First-principles data

When W2AuSe4 (space group Fd-3m) is calculated with r²SCAN, the isotropic Poisson ratio (VRH) is 0.478, the aggregate compressional wave velocity VP is 3.429 km s⁻¹, the polycrystalline transverse sound velocity is 0.703 km s⁻¹ and the Debye characteristic temperature from elastic data is 85.74 K. We ran r²SCAN on AuSbAs (space group P2_13) and found that its isotropic Poisson ratio (VRH) is 0.346, its aggregate compressional wave velocity VP is 3.709 km s⁻¹, its polycrystalline transverse sound velocity is 1.797 km s⁻¹ and its Debye characteristic temperature from elastic data is 212.0 K. We ran HSE06 on HfNi4Li (space group F-43m) and found that its isotropic Poisson ratio (VRH) is 0.294, its aggregate compressional wave velocity VP is 5.320 km s⁻¹, its polycrystalline transverse sound velocity is 2.871 km s⁻¹ and its Debye characteristic temperature from elastic data is 411.3 K. We ran PBEsol on CoMn7 (space group Fm-3m) (remark: not the ground state; doubtful) and found that its isotropic Poisson ratio (VRH) is 0.291, its aggregate compressional wave velocity VP is 7.547 km s⁻¹, its polycrystalline transverse sound velocity is 4.094 km s⁻¹ and its Debye characteristic temperature from elastic data is 625.7 K. We ran r²SCAN on NbRu2Fe (space group P4/mmm) and found that its isotropic Poisson ratio (VRH) is 0.309, its aggregate compressional wave velocity VP is 6.075 km s⁻¹, its polycrystalline transverse sound velocity is 3.193 km s⁻¹ and its Debye characteristic temperature from elastic data is 435.0 K. When K2PdH6 (space group Fm-3m) is calculated with WC, the isotropic Poisson ratio (VRH) is 0.253, the aggregate compressional wave velocity VP is 3.424 km s⁻¹, the polycrystalline transverse sound velocity is 1.970 km s⁻¹ and the Debye characteristic temperature from elastic data is 265.6 K. When MgIn2HfO6 (space group R-3) is calculated with SevenNet-l3i5 (machine-learned potential), the isotropic Poisson ratio (VRH) is 0.281, the aggregate compressional wave velocity VP is 5.595 km s⁻¹, the polycrystalline transverse sound velocity is 3.086 km s⁻¹ and the Debye characteristic temperature from elastic data is 437.4 K. When Pt7Sn (space group Fm-3m) is calculated with PBEsol, the isotropic Poisson ratio (VRH) is 0.392, the aggregate compressional wave velocity VP is 4.129 km s⁻¹, the polycrystalline transverse sound velocity is 1.743 km s⁻¹ and the Debye characteristic temperature from elastic data is 235.1 K. When K2BiRuO6 (space group Fm-3m) is calculated with r²SCAN (remark: doubtful: two programs disagree under PBEsol), the isotropic Poisson ratio (VRH) is 0.140 and the aggregate compressional wave velocity VP is 4.797 km s⁻¹. When TlGaF6 (space group R-3) (with the lattice vectors of InGaF6) is calculated with r²SCAN (remark: doubtful: two programs disagree under PBEsol), the isotropic Poisson ratio (VRH) is 0.248. Measurements on CeO2 (Fm-3m) find a Poisson's ratio of 0.311 (cubic), a longitudinal speed of sound of 6.357 km/s (cubic fluorite, ceramic, ultrasonic time of flight in Paris-Edinburgh press), a transverse speed of sound of 3.39 km/s (cubic fluorite, ceramic, ultrasonic time of flight in Paris-Edinburgh press) and a Debye temperature of 455 K (polycrystal, calorimetric, T^3 term of the heat capacity below 10 K). We ran rVV10+U on cubic CeO2 and found that its isotropic Poisson ratio (VRH) is 0.320, its aggregate compressional wave velocity VP is 6.410 km s⁻¹, its polycrystalline transverse sound velocity is 3.298 km s⁻¹ and its Debye characteristic temperature from elastic data is 457.4 K. When NbMnNiAl (space group F-43m) is calculated with HSE06, the isotropic Poisson ratio (VRH) is 0.325, the aggregate compressional wave velocity VP is 6.451 km s⁻¹, the polycrystalline transverse sound velocity is 3.282 km s⁻¹ and the Debye characteristic temperature from elastic data is 464.2 K. We ran LDA on Sn3ZnS4 (space group Pm-3m) and found that its isotropic Poisson ratio (VRH) is 0.296, its aggregate compressional wave velocity VP is 4.562 km s⁻¹, its polycrystalline transverse sound velocity is 2.457 km s⁻¹ and its Debye characteristic temperature from elastic data is 294.9 K. When TiNb4Mo (space group F-43m) (on the lattice of TiV4Mo) is calculated with HSE06, the isotropic Poisson ratio (VRH) is 0.408, the aggregate compressional wave velocity VP is 7.140 km s⁻¹, the polycrystalline transverse sound velocity is 2.819 km s⁻¹ and the Debye characteristic temperature from elastic data is 393.7 K. When WRe4Al (space group F-43m) is calculated with PBEsol, the isotropic Poisson ratio (VRH) is 0.407, the aggregate compressional wave velocity VP is 4.696 km s⁻¹, the polycrystalline transverse sound velocity is 1.863 km s⁻¹ and the Debye characteristic temperature from elastic data is 251.5 K. We ran r²SCAN on SrWF6 (space group Fm-3m) and found that its isotropic Poisson ratio (VRH) is 0.352. When In2Pd6B (space group Fm-3m) is calculated with PBEsol, the isotropic Poisson ratio (VRH) is 0.397, the aggregate compressional wave velocity VP is 4.554 km s⁻¹, the polycrystalline transverse sound velocity is 1.885 km s⁻¹ and the Debye characteristic temperature from elastic data is 258.5 K. We ran HSE06 on Cs2RbCrF6 (space group Fm-3m) and found that its isotropic Poisson ratio (VRH) is 0.311, its aggregate compressional wave velocity VP is 3.514 km s⁻¹, its polycrystalline transverse sound velocity is 1.839 km s⁻¹ and its Debye characteristic temperature from elastic data is 226.5 K. When NbRh2 (space group Fd-3m) (with the lattice vectors of NbCo2) is calculated with r²SCAN, the isotropic Poisson ratio (VRH) is 0.343, the aggregate compressional wave velocity VP is 8.319 km s⁻¹, the polycrystalline transverse sound velocity is 4.064 km s⁻¹ and the Debye characteristic temperature from elastic data is 587.5 K. We ran r²SCAN on MnFePdNi (space group P2/m) (remark: not the ground state) and found that its isotropic Poisson ratio (VRH) is 0.323, its aggregate compressional wave velocity VP is 5.237 km s⁻¹, its polycrystalline transverse sound velocity is 2.680 km s⁻¹ and its Debye characteristic temperature from elastic data is 377.7 K. We ran PBEsol on CuH (space group Fm-3m) (remark: doubtful) and found that its isotropic Poisson ratio (VRH) is 0.376, its aggregate compressional wave velocity VP is 5.240 km s⁻¹, its polycrystalline transverse sound velocity is 2.337 km s⁻¹ and its Debye characteristic temperature from elastic data is 410.2 K. When V3PdN (space group Pm-3m) is calculated with r²SCAN, the isotropic Poisson ratio (VRH) is 0.324, the aggregate compressional wave velocity VP is 7.073 km s⁻¹, the polycrystalline transverse sound velocity is 3.608 km s⁻¹ and the Debye characteristic temperature from elastic data is 525.9 K. We ran r²SCAN on TaIrCu4 (space group F-43m) and found that its isotropic Poisson ratio (VRH) is 0.316, its aggregate compressional wave velocity VP is 5.142 km s⁻¹, its polycrystalline transverse sound velocity is 2.669 km s⁻¹ and its Debye characteristic temperature from elastic data is 382.6 K. In the lab, SrMoO3 (Pm-3m) shows a Debye temperature of 510 K (polycrystal, 89% dense, from elastic constants, ultrasonic pulse-echo sound speeds). When cubic SrMoO3 (space group Pm-3m) is calculated with PBEsol, the isotropic Poisson ratio (VRH) is 0.310, the aggregate compressional wave velocity VP is 7.151 km s⁻¹, the polycrystalline transverse sound velocity is 3.751 km s⁻¹ and the Debye characteristic temperature from elastic data is 540.6 K.